Computed values

formula & space group & system & method & volume [Å³/atom] & observed \\
\hline
Au$_{3}$Ag & I4/mmm & - & PBEsol & 16.9 & - \\
Ba$_{3}$Ga$_{3}$Si$_{2}$SbO$_{14}$ & P321 & - & PBEsol & 14.0 & - \\
SbGa3P4 & P3m1 & - & r2SCAN & 22.7 & - \\
tongbaite (chrome carbide) & - & P = 3 GPa & r2SCAN & 8.6 & Cr3C2 (Pnma) at ambient pressure: volume = 9.02 Å³/atom (diffraction) \\
TiMo$_{5}$ & Cmmm & - & PBEsol & 15.3 & - \\
CaTiIrAl & P4/nmm & under biaxial strain of -1% in the (110) plane & SCAN+rVV10 & 16.7 & - \\
ZrVS$_{2}$ & Pmma & - & SevenNet-l3i5 (machine-learned potential) & 15.8 & - \\
VPt$_{2}$SSe$_{5}$ & P3m1 & spin polarization neglected & rVV10 & 21.3 & - \\
Ba$_{2}$RuPbS$_{6}$ & P4/mmm & P = 4 GPa & r2SCAN & 23.8 & - \\
Nb$_{4}$Ru$_{5}$Pt & C2/m & - & LDA & 15.0 & - \\
RbZnAuTe$_{2}$ & Cmme & under biaxial strain of +1.2% in the (010) plane & HSE06 & 34.9 & - \\
Fe4CoNi3B4 & Amm2 & - & r2SCAN & 8.9 & - \\
Co$_{10}$CuNi & Cm & - & PBEsol & 10.4 & - \\
IrTi$_{7}$ & Fmmm & - & PBEsol & 16.0 & - \\
C$_{14}$H$_{4}$S$_{12}$ & P$\bar{1}$ & uniaxial [010] strain of +3% & rVV10 & 15.4 & unstrained C14H4S12 (P-1): volume = 15.67 Å³/atom (292 K, diffraction) \\
TiScBr6 & R-3 & - & optB88-vdW & 27.3 & - \\
La2Pt3Zn3 & Amm2 & - & r2SCAN & 20.3 & - \\
Ti$_{2}$Ni$_{3}$ & Cmcm & uniaxial [100] strain of +2% & MACE-MPA-0 (machine-learned potential) & 13.0 & - \\
Ta6C & P-31m & - & MACE-MPA-0 (machine-learned potential) & 16.7 & - \\
Tl$_{2}$TeCl$_{4}$I$_{2}$ & I4/m & - & r2SCAN & 33.7 & - \\
Cu$_{2}$ZnGeTe$_{4}$ & Ama2 & - & PBEsol & 26.5 & - \\
FePd$_{6}$Co & P4/mmm & - & PET-OMat-S (machine-learned potential) & 14.6 & - \\
C$_{14}$H$_{10}$B$_{2}$Cl$_{4}$O$_{4}$ & P$\bar{1}$ & - & vdW-DF3-opt2 & 11.6 & - \\
MnFe$_{3}$Pd & I4mm & - & r2SCAN & 13.0 & - \\